| Crystal | Symmetry | Case | Method | Remark | Result | experiment |
|---|---|---|---|---|---|---|
| ScRh2CoB | #123 | - | PET-OMat-S (machine-learned potential) | - | bulk modulus 181 GPa | - |
| Ti2TaC | #194 | - | PET-OMat-S (machine-learned potential) | - | volume 14.4 Å³/atom | - |
| LaCrCl2F4 | #139 | under biaxial strain of +1% in the (001) plane | DFT (LDA) | - | net moment 0.38 μB/atom | - |
| Mo2TiCrN4 | #74 | - | SevenNet-l3i5 (machine-learned potential) | - | shear modulus (Hill average) 40.02 GPa; Young's modulus (Hill average) 114.5 GPa; Poisson's ratio (Hill average) 0.431; longitudinal speed of sound in a polycrystal 6.648 km/s; transverse speed of sound in a polycrystal 2.318 km/s; elastic Debye temperature 367.9 K | - |
| HfTaTi2O8 | C2/m | +3% biaxial strain in the (001) plane | DFT-HSE06 | - | net moment 0.08 μB/atom | - |
| ordered Hf1.5Ti0.5O | #12 | same cell size and shape as Hf3ZrO2 | DFT-PBEsol | - | density of states within about 0.4 eV of the Fermi level 0.454 states/eV per atom | - |
| ordered InP0.4As0.6 | #119 | - | DFT-PBEsol | without LO-TO splitting | top optical phonon 308 cm-1 | - |
| TaWB | #127 | - | DFT-PBEsol | - | lowest optical phonon at the zone centre (negative if imaginary) 82.50 cm⁻¹ | - |
| Y2CoMoO6 | #148 | - | DFT-r2SCAN | not the ground state | net moment 0.36 μB/atom | - |
| Hf4ZrS8Te2 | #12 | under 2 GPa pressure | optB88-vdW | - | density of states within about 0.4 eV of the Fermi level 0.201 states/eV per atom | - |
| PdCrO4 | #65 | collinear up-up-down state | AM05 | doubtful: it includes the strain energy of another functional's geometry | energy relative to the parallel start 9.836 meV per Cr atom | - |
| CO2 | #136 | under 1 GPa pressure | r2SCAN+D3(BJ) | doubtful: two programs disagree under rVV10 | hole mass (harmonic mean over directions) 2.691 m_e | - |
| LiLa2RuO6 | #14 | under biaxial strain of -1.2% in the (001) plane | DFT-r2SCAN | - | volume 12.1 Å³/atom | unstrained LiLa2RuO6 (P21/c): volume = 12.20 Å³/atom (diffraction) |
| TaW5Mo | #42 | - | DFT-PBEsol | - | volume 15.9 Å³/atom | - |
| D03-ordered Fe3Al | - | - | DFT-r2SCAN | - | density of states within about 0.2 eV of the Fermi level 0.945 states/eV per atom; mean Fermi velocity 3.041 10⁵ m/s; spin polarisation near the Fermi level -64.77 %; largest spin moment on one atom 2.666 μB | ordered moment = 1.46 μB (D03, for Fe, Fe1 site) |
| ZrV2 | P6/mmm | - | DFT-PBEsol | - | density 6.576 g/cm³; mean distance to the nearest neighbour 2.658 Å; lattice constant a 4.541 Å; lattice constant c 2.730 Å; mean distance from the Zr site to its 14 nearest neighbours 2.924 Å | ZrV2 (Fd-3m): density = 6.4 g/cm³ |